Computed values

## tetragonal B2AsN (#115), pressurized to 2 GPa
HSE06 hybrid DFT results
calculated smallest direct gap: 0.912 eV

## hexagonal WN2 (#187), -2.4% (10-10) biaxial strain
PET-OMAD-S (machine-learned potential) results
volume: 9.1 Å³/atom
measured: unstrained WN2 (R-3m): volume = 13.18 Å³/atom (diffraction)

## cubic InPtZrLi (#216)
WC results
mean electron mass: 1.36 m_e

## Cu3Au-type PtMn3, +1.2% [110] uniaxial strain
WC results
net moment: 2.81 μB/atom

## orthorhombic AuCsS (#63)
GW (G0W0@r2SCAN) results
calculated band gap: 3.08 eV

## MnRh2Ga (Fm-3m), +0.75% uniaxial strain along [001]
HSEsol results
calculated band gap: 0.00 eV

## B33 ZrNi (Cmcm)
DFT (PBEsol) results
density of states within about 0.2 eV of the Fermi level: 0.704 states/eV per atom
mean Fermi velocity: 3.106 10⁵ m/s
shear modulus (Hill average): 35.35 GPa
Young's modulus (Hill average): 98.34 GPa
Poisson's ratio (Hill average): 0.391
longitudinal speed of sound in a polycrystal: 5.064 km/s

## monoclinic AlIn3SbPAs2 (#8)
r2SCAN meta-GGA results
mean distance from the Al site to its 4 nearest neighbours: 2.498 Å

## rhombohedral Zn4AgAu3 (#166), strained +1.12% in shear between [0001] and [11-20]
HSE06 hybrid DFT results
calculated band gap: 0.00 eV

## cubic SnAuIn (#216)
HSE06 hybrid DFT results
remark: without LO-TO splitting
top optical phonon: 113 cm-1

## cubic AuCuY2 (#225)
r2SCAN meta-GGA results
remark: without LO-TO splitting
top optical phonon: 165 cm-1

## tetragonal ZnMgTi2Sc4N2 (#139)
PET-OMat-S (machine-learned potential) results
energy of formation: -0.85 eV/atom